Computed values

| compound | space group | case | method | remark | result | measured |
|---|---|---|---|---|---|---|
| monoclinic PbWO4 | #11 | - | HSE06 | - | calculated energy band gap 5.1 eV | PbWO4 (I41/a): optical gap 4.2 eV (room-temperature reflectance maximum) |
| triclinic Li3As4O12 | #2 | - | HSE06 | - | calculated minimum direct energy gap 2.04 eV; calculated band-gap energy (incl. SOC) 1.96 eV | - |
| RhIrSb | Pnma | - | r2SCAN | - | bulk modulus K 189 GPa | - |
| trigonal RhPt3Sb4 (11-20) | #164 | - | r2SCAN | - | surface formation energy 0.8 J/m2 | - |
| AgAu2Al3O6 | C2/m | - | r2SCAN | - | formation energy per atom -2.1 eV per atom | - |
| Ca2AuBi | Fm-3m | - | r2SCAN | - | shear modulus 26 GPa; Young's modulus (Y) 66 GPa | - |
| orthorhombic ordered In0.2Al0.8N | #36 | - | HSEsol | - | calculated energy band gap 4.2 eV | In0.2Al0.8N (alloy, P63mc): band gap 4.44 eV (film, in the basal plane, 300 K, spectroscopic ellipsometry) |
| triclinic MgHfGe3O9 | #2 | - | r2SCAN | - | shear modulus 101 GPa; Young's modulus (Y) 262 GPa | - |
| trigonal CaHg3Cd3O6(OH)Cl (0001) | #164 | - | HSE06, as a correction to r2SCAN+rVV10 | - | IP (HSE06) 8.64 eV; HSE06 electron affinity of the most stable surface 6.29 eV | - |
| PrOs2 | Fd-3m | - | r2SCAN+rVV10 | 4f moments left out | net magnetization 0.0 μ_B/atom | PrOs2 (P63/mmc): saturation moment per atom 0.333 μB (0 K) |
| orthorhombic Mn2SnO6 (100) | #62 | on: cation | r2SCAN+U | - | E_ads (H2O, metal/metalloid ion site) -1.22 eV; E_ads (NH3, metal/metalloid ion site) -1.68 eV; relative energy of adsorption ΔEad(H2O) − ΔEad(NH3) at a surface metal or metalloid ion 0.46 eV | - |
| tetragonal Mn4Pd9In3 | #139 | - | r2SCAN | - | largest atomic magnetic moment 4.25 μB; magnetisation μ0M 0.02 T; absolute value of the spin polarization at EF 22 %; energy advantage of parallel spin alignment over the best alternative arrangement -11 meV per magnetic atom | - |
| trigonal Al2WO6 | #150 | - | r2SCAN+U | - | shear modulus 127 GPa; Young's modulus (Y) 320 GPa | - |
| orthorhombic LaYO3 | #62 | site: Y | an estimate of Ce³⁺'s light (PBEsol ΔSCF and a learned potential's force constants) | - | estimated Ce³⁺ Stokes shift 0.24 eV; estimated FWHM of each of the two Ce³⁺ emission bands at 300 K 209 meV | - |
| orthorhombic GeV2O4(OH)2 | #62 | - | r2SCAN+U | - | mass per unit volume 4.28 g cm⁻³; energy above the lowest-energy combination of other phases 4 meV per atom | - |
| Si39BC39Sb | P1 | - | r2SCAN | - | volume per atom 10 Å^3/atom | - |
| Rb2ZnBr4 | P21/m | (001) surface | r2SCAN | - | surface formation energy 0.1 J/m2 | - |
| monoclinic Li7CuHf4O12 | #3 | - | HSE06 | - | calculated energy band gap 3.9 eV | - |
| triclinic ordered Rb0.5Li0.5CaI3 | #2 | - | HSE06 | - | calculated minimum direct energy gap 5.09 eV | - |
| orthorhombic Bi3TiF13 | #63 | - | r2SCAN | - | mass per unit volume 5.72 g cm⁻³; energy above the lowest-energy combination of other phases 51 meV per atom; atomisation energy per atom 4.23 eV per atom | - |
| InPO4 | Pnma | carriers: electrons | HSE06 with spin-orbit coupling where it matters, over all directions | - | effective mass of electrons 0.42 m₀ | - |
| tetragonal Ta3Au | #129 | - | r2SCAN | - | formation energy per atom -0.1 eV per atom | - |
| orthorhombic Li3Mn2TaO6 | #70 | - | r2SCAN+U | - | net magnetization 0.0 μ_B/atom | - |
| KTi2O4 | Pmmn | - | r2SCAN | - | shear modulus 40 GPa; Young's modulus (Y) 104 GPa | - |
| tetragonal Cs2KYH6 (110) | #123 | - | r2SCAN | - | surface formation energy 0.2 J/m2 | - |
| half-Heusler HfNiSn | F-43m | - | HSE06 | - | calculated minimum direct energy gap 1.50 eV; calculated band-gap energy (incl. SOC) 0.40 eV | band gap 0.49 eV (roughly, above 200 K, from the activation of conduction, on a single crystal) |
| hexagonal ordered Mg0.75Cd0.25Te | #194 | interstitial hydrogen (H_i) | r2SCAN+rVV10, against HSE06's band edges | - | defect formation energy of interstitial hydrogen in the +1 charge state for EF at the top of the valence band 1.06 eV | - |
| rhombohedral Ba7Co2Ta3Nb2O21 | #166 | - | r2SCAN | - | largest atomic magnetic moment 2.58 μB; magnetisation μ0M 0.02 T; absolute value of the spin polarization at EF 88 %; energy advantage of parallel spin alignment over the best alternative arrangement -5 meV per magnetic atom | - |
| cubic NbOsBe2 (211) | #225 | - | r2SCAN | perhaps lowered by a distortion | surface formation energy 2.2 J/m2 | - |
| hexagonal KMg3SbTe2 | #194 | - | HSE06 | - | calculated minimum direct energy gap 1.88 eV | - |
| monoclinic PbSn3O8 (20-1) | #10 | - | r2SCAN+rVV10 | - | surface formation energy 1.4 J/m2 | - |
| tetragonal ordered Na0.8Li0.2F | #87 | - | r2SCAN+rVV10, for its lowest face | - | surface energy γ 0.43 J/m2; E_vac − E_VBM for this surface 7.25 eV | - |